First-principles data

## SnLi2N2 (P-3m1)
DFT (PBEsol) results
atomic volume: 10.0 Å³ per atom

## rhombohedral tetraaluminium tricarbide, +1.2% biaxial strain in the (11-20) plane
DFT (PBE) results
lattice constant c: 25.42 angstrom
mass per unit volume: 2.879 g/cm³
mean NN distance: 1.986 angstrom
smallest first-neighbour distance of aluminum: 1.945 angstrom
longest center-to-vertex distance in the Al coordination polyhedron: 2.212 angstrom
out-of-plane strain ε⊥ for the (11-20) orientation: -0.591 %
measured: unstrained Al4C3 (D7_1 type, R-3m): a = 3.33, c = 24.98 Å; unstrained Al4C3 (hexagonal, R-3m): density 2.95 g/cm³ (298 K)

## SbTeI (antimony telluride iodide) (P21/c)
PBE0@PBE results
calculated energy band gap: 1.89 eV
measured: SbTeI (phase not stated): optical gap 1.25 eV (along c, light polarised E parallel to c)

## ZnPbS2 (P-6m2), at 0.5 GPa
PBE0@PBE results
calculated energy band gap: 2.43 eV

## fcc gold
AM05 results
D(E) averaged from about 0.4 eV below to about 0.4 eV above EF: 0.268 states/eV per atom
ω_max(Γ) of the simulation cell: 147.3 cm^-1

## NaBiTi2O6 (BNT) (P4mm)
PBE+U results
remark: doubtful
hole conductivity effective mass (directional harmonic mean): 0.558 m_e

## Nd12Fe2Cd2In (I4/mmm)
DFT (PBE) results
heat of formation: -0.10 eV atom⁻¹

## HfSi2C3 (P3m1)
rVV10 results
heat of formation: 0.45 eV atom⁻¹

## Li2O (dilithium oxide) (Fm-3m), -2% biaxial strain in the (111) plane
DFT (PBE) results
lowest q = 0 optical phonon frequency ν_opt (minus sign if imaginary): 421.9 cm^-1

## Au5Ag3 (I4/mmm)
EAM (force field) results
Hill shear modulus: 33.71 GPa
Hill-averaged Young's modulus: 93.97 GPa
elastic stiffness constant C11: 212.1 GPa
elastic stiffness constant C12: 104.2 GPa
elastic stiffness constant C13: 133.2 GPa
elastic stiffness constant C33: 165.5 GPa

## CuRh (Cmmm)
DFT-LDA results
calculated energy band gap: 0.00 eV

## ordered Sn0.5Ge0.5 (P-6m2)
DFT (PBEsol) results
unit-cell parameter a: 4.306 angstrom
lattice constant c: 7.105 angstrom
mass per unit volume: 5.571 g/cm³
mean NN distance: 2.559 angstrom
smallest first-neighbour distance of tin: 2.643 angstrom
longest center-to-vertex distance in the Sn coordination polyhedron: 2.835 angstrom

## MgCr2O4 (magnesium chromite) (Fd-3m), -2.4% uniaxial strain along [111]
SCAN results
remark: not the ground state
calculated energy band gap: 2.21 eV
measured: MgCr2O4 (Fd-3m): band gap 3.1 eV (nanostructure)

## SnSi2Ge3 (P3m1)
GFN1-xTB (tight binding) results
elastic stiffness constant C44: 26.30 GPa
Poisson's ratio from the Hill-averaged bulk and shear moduli: 0.308
Vickers hardness (empirical model): 4.600 GPa
polycrystalline longitudinal elastic wave velocity vl: 4.986 km s⁻¹
transverse wave speed cT in a polycrystalline solid: 2.625 km s⁻¹
Debye temperature ΘD from the average sound velocity: 300.5 K

## ordered In0.25Ga0.75Se0.5S0.5 (P3m1), -1.5% uniaxial strain along [1-100]
PBE0@PBE results
calculated direct band gap: 2.522 eV

## RuZrSr2O6 (C2/m)
DFT (PBEsol) results
remark: doubtful: it includes the strain energy of another functional's geometry
heat of formation: -2.63 eV atom⁻¹

## KLiTa2O6 (R3), -1.5% biaxial strain in the (0001) plane
SevenNet-l3i5 (machine-learned potential) results
atomic volume: 12.6 Å³ per atom

## GeSb2Se2Te2 (R3m)
PW91 results
remark: doubtful
D(E) averaged from about 0.2 eV below to about 0.2 eV above EF: 0.144 states/eV per atom

## ordered W0.75Mo0.25Ge0.25Si1.75 (Pmm2), +1.5% shear strain between [001] and [010]
DFT (PBEsol) results
D(E) averaged from about 0.4 eV below to about 0.4 eV above EF: 0.142 states/eV per atom
strain energy Es: 1.939 meV/atom
shearing stress: 3.052 GPa

## InSn3 (Fm-3m), +1.6% uniaxial strain along [111]
DFT-LDA results
remark: doubtful
average Fermi velocity: 10.56 10⁵ m/s

## Pb2CGe (P3m1)
DFT (PBEsol) results
elastic stiffness constant C13: 42.54 GPa
elastic stiffness constant C33: 95.29 GPa
elastic stiffness constant C44: 15.14 GPa
Poisson's ratio from the Hill-averaged bulk and shear moduli: 0.356
polycrystalline longitudinal elastic wave velocity vl: 3.076 km s⁻¹
transverse wave speed cT in a polycrystalline solid: 1.454 km s⁻¹

## NbWCSi (R3m), +3.6% biaxial strain in the (0001) plane
rSCAN results
D(E) averaged from about 0.2 eV below to about 0.2 eV above EF: 0.653 states/eV per atom
average Fermi velocity: 3.919 10⁵ m/s

## MgCdSn2O6 (Pmn21), +0.75% biaxial strain in the (001) plane
MACE-MPA-0 (machine-learned potential) results
atomic volume: 12.0 Å³ per atom

## CuSrOTe (Cmcm)
DFT (PBEsol) results
atomic volume: 22.3 Å³ per atom